r²SCAN run on Ge9Si5 [R3m] finished: E_f = 0.01 eV per atom
PBEsol run on As2CaSi [I-42d, No. 122] (remark: without LO-TO splitting) finished: highest Γ-point phonon frequency = 412 cm^-1
r²SCAN run on Al3Nb2TaTi3W3 [Imm2, No. 44] (remark: doubtful: differences from other cells or methods may come from unequal k-meshes, smearings or other settings) finished: maximum phonon frequency at Γ (simulation cell) = 345.3 cm^-1
EAM (force field) run on Al3Cu2 [P-3m1, No. 164], +2.4% shear strain between [11-20] and [0001] finished: lowest optical phonon frequency at Γ (imaginary shown as negative) = 175.2 cm^-1
MACE-MPA-0 (machine-learned potential) run on Cu3Ni2 [C2/m, No. 12] finished: bulk modulus B = 152 GPa
HSE06 run on SnGeTiO6 [P312] finished: E_f = -2.13 eV per atom
r²SCAN+SOC run on Ag3BCa [P-6m2, No. 187] finished: volume = 18.4 Å³ per atom
HSE06 run on ordered Ba0.125Sr0.875Sn2 [Pm, No. 6] finished: E_f = -0.50 eV per atom
TM run on ScGaAlN3 [P3m1], +0.75% biaxial strain in the (0001) plane finished: E_strain = 1.613 meV per atom, mean in-plane normal stress in the tension-positive convention = 3.975 GPa
rVV10 run on PbSbTe3 [P2_1/m, No. 11] finished: lowest optical phonon frequency at Γ (imaginary shown as negative) = 29.45 cm^-1
LDA run on Nb2SeS3 [Cm] (remark: doubtful: it includes the strain energy of another functional's geometry) finished: energy of mixing ΔE_mix (reference states: NbSe2 and NbS2, both in space group R3m) = -0.699 meV per atom
mBEEF run on AlCuNiZn [F-43m, No. 216] finished: average DOS within approximately ±0.2 eV of the Fermi level = 0.314 states/eV per atom, Fermi-surface average of v_F = 9.695 10⁵ m/s
r²SCAN+SOC run on ordered Hf0.5Ti0.5Ir [Imma, No. 74] finished: average DOS within approximately ±0.4 eV of the Fermi level = 0.583 states/eV per atom, energy of mixing ΔE_mix (reference states: TiIr and HfIr, both in space group Cmmm) = 18.17 meV per atom
HSEsol run on BiGeLu [Cmcm, No. 63], on the lattice of YGeBi finished: calculated energy gap = 0.00 eV
HSE06 run on ordered In0.5Al0.25Ga0.25Se [P1, No. 1] finished: E_f = -0.68 eV per atom
MACE-MPA-0 (machine-learned potential) run on KSO4 [P-1] (remark: doubtful: it relaxed to a cell whose proportions differ from the given one's by over 8%) finished: volume = 16.7 Å³ per atom [experimental value: volume = 14.60 Å³/atom (diffraction)]
SevenNet-0 (machine-learned potential) run on BaHfO6Sc2 [R3, No. 146] finished: c44 = 47.46 GPa, maximum phonon frequency at Γ (simulation cell) = 642.5 cm^-1, Poisson's ratio from the Hill-averaged bulk and shear moduli = 0.302, longitudinal sound velocity v_l (polycrystalline) = 5.800 km s⁻¹, polycrystalline transverse sound velocity = 3.091 km s⁻¹, θ_D^el = 430.0 K
PBEsol+DMFT run on Al2CoNi5 [I4/mmm, No. 139] finished: largest lasting magnetic moment of any d shell in the paramagnetic regime = 0.889 μB, maximum instantaneous local moment of a d shell = 1.558 μB, ratio of the quasiparticle effective mass to the band mass = 2.049
rev-vdW-DF2 run on Sb2S2Te [R3m] finished: direction-averaged hole mass m_h (harmonic mean) = 0.246 m_0
HSE06 run on Al4Pb [I4/m, No. 87] finished: average DOS within approximately ±0.2 eV of the Fermi level = 0.392 states/eV per atom
LDA run on ordered Sn0.25Ge0.75O2 [Immm, No. 71] finished: calculated smallest valence-to-conduction band gap at the same k-point = 1.273 eV
r²SCAN run on WN2 (tungsten dinitride) [P-6m2, No. 187], -2.4% biaxial strain in the (10-10) plane finished: calculated smallest valence-to-conduction band gap at the same k-point = 1.733 eV
AM05 run on brookite titania [Pbca, No. 61], +2.25% shear strain between [100] and [001] finished: calculated smallest valence-to-conduction band gap at the same k-point = 2.325 eV [experimental value: unstrained TiO2 (brookite, Pbca): band gap = 3.0 eV]
HSE03 run on NbAl5 [Amm2] finished: volume = 16.3 Å³ per atom
HSE06 run on CNTaZr2 [C2, No. 5], on the lattice of Zr2VCN finished: calculated energy gap = 0.00 eV
LDA run on ordered PbSe0.75Te0.25 [Cmmm, No. 65] finished: E_f = -0.48 eV per atom
PBEsol run on Ba3PtO4 [I4/mmm], +1% biaxial strain in the (001) plane finished: E_strain = 3.438 meV per atom, mean in-plane normal stress in the tension-positive convention = 3.061 GPa
HSE06 run on MoSiTi [Fmmm, No. 69], on the lattice of ZrMoSi finished: average DOS within approximately ±0.2 eV of the Fermi level = 0.759 states/eV per atom
PBEsol+DMFT run on Heusler Co2GaMn, +3% uniaxial strain along [111] finished: largest lasting magnetic moment of any d shell in the paramagnetic regime = 3.332 μB, maximum instantaneous local moment of a d shell = 3.536 μB
MACE-MPA-0 (machine-learned potential) run on BaBrClH4O2 [Cm, No. 8] finished: lowest optical phonon frequency at Γ (imaginary shown as negative) = 44.33 cm^-1
PBEsol run on Sr2Cu2Al [Immm] finished: volume = 23.9 Å³ per atom
r²SCAN+D3(BJ) run on CuTa2V [P4_2/mmc, No. 131] finished: calculated energy gap = 0.00 eV